Simulation summary

compound	space group	method	result	observed
Ta₂Te	P4/nmm	rev-vdW-DF2	a 3.448 angstrom; lattice parameter c 10.90 angstrom; mass per unit volume 12.54 g cm⁻³; average nearest-neighbour interatomic distance 2.883 angstrom; avg. interlayer spacing 10.90 angstrom	-
Ca₂Ge₂Sn	P4/mbm	r2SCAN	a 7.409 angstrom; lattice parameter c 4.470 angstrom	a = 7.486, c = 4.456 Å (diffraction structure refinement)